Ni<sub>6</sub>PtSb (space group Fm-3m) | r2SCAN | atomic volume 12 Å^3/atom
NbBO4 (space group I41/amd) | r2SCAN | atomic volume 9 Å^3/atom [measured: volume 8.81 Å³/atom (diffraction)]
FeAlCrO<sub>4</sub> (space group P4<sub>1</sub>22) | r2SCAN | bulk modulus 214 GPa
Ca2RuCl6 (space group C2/m) | r²SCAN+rVV10 | net magnetic moment μ 0.0 μB per atom
LaNiO<sub>3</sub> (space group R-3c), neutral oxygen vacancy defect | r²SCAN with the RPA's correction | formation energy of a neutral O vacancy including the random phase approximation correction 2.29 eV
Hf<sub>5</sub>Ir<sub>2</sub>Cu<sub>3</sub>AlSn<sub>4</sub> (space group C2), neutral copper vacancy defect | r2SCAN | ΔM<sub>tot</sub> per vacancy 0.00 μB
Er<sub>2</sub>Sn<sub>2</sub>O<sub>7</sub> (space group Fd-3m), neutral oxygen vacancy defect | r2SCAN (remark: 4f moments left out) | ΔM<sub>tot</sub> per vacancy 0.00 μB
Fe5Ga3C (space group P63/mcm) | r2SCAN | maximum on-site magnetic moment 2.40 μB | spontaneous magnetization 0.00 T | Fermi-level spin polarization magnitude 0.00 % | lowest energy among non-FM spin configurations, referenced to FM -40 meV per magnetic atom
Ca<sub>4</sub>SnSe<sub>5</sub> (space group I4/m), neutral selenium vacancy defect, Se-rich | r²SCAN+rVV10 | formation enthalpy 4.0 eV
Zr<sub>4</sub>O<sub>2</sub>N<sub>3</sub> (space group R-3m) | r2SCAN | formation energy per atom -2.4 eV atom⁻¹
MgIn<sub>9</sub> (space group P4/mmm) | r²SCAN+rVV10 | theoretical density 7.01 g/cm^3 | decomposition energy (negative if stable) 8 meV per atom | crystal binding energy relative to isolated atoms 2.59 eV atom⁻¹ | Fermi-level density of states 0.41 per eV per atom
Ti<sub>3</sub>Co<sub>4</sub>Ga(10-10) surface (space group R-3m) | r2SCAN | electron work function 3.9 eV